Formula  Space group  System  Method  Calculated direct band gap [eV]  experiment
Si2N2O  Cmc21  +1.2% biaxial strain in the (001) plane  HSE06@PBE  6.337  -
O5 Ti1 W1  I4mm  at a pressure of 20 GPa  r2SCAN+rVV10  1.466  -
ordered In₀.₇₅Ga₀.₂₅P₀.₅As₀.₅  Amm2  at a pressure of 0.5 GPa  PBE+D3(BJ)  0.205  -
Al3 As2 P1  P3m1  -1.2% equibiaxial strain in (0001)  GW (G₀W₀@PBE)  2.948  -
ordered BaZr₀.₅Ti₀.₅O₃  P4/mmm  +2.4% equibiaxial strain in (001)  HSE  3.764  -
MgZnSSe  P3m1  +1% biaxial strain in the (0001) plane  GGA-PBE  1.637  -
Al3 As1 Ga3 P5  P1  applied [100]–[001] shear of +1.5%  GGA-PBE  1.544  -
Al1 In1 O6 Zn3  R3m  +2% strain applied along the [0001] axis  GGA-PBE  1.466  -
Li2 O2 Pd1  Immm  -  r²SCAN  2.152  -
ordered Mg₀.₂₅Zn₀.₇₅O  P3m1  -  RPBE  1.466  Mg0.25Zn0.75O (alloy, wurtzite, P63mc): band gap 3.8 eV (film, 300 K, optical absorption)
Ga4Se3S  P3m1  -  TPSS  1.061  -
Al1 Ga1 O3  R3̄  +3% equibiaxial strain in (0001)  GGA-PBEsol  3.423  Al1 Ga1 O3 (alloy, R-3c): band gap 6.45 eV (film, XPS energy-loss onset)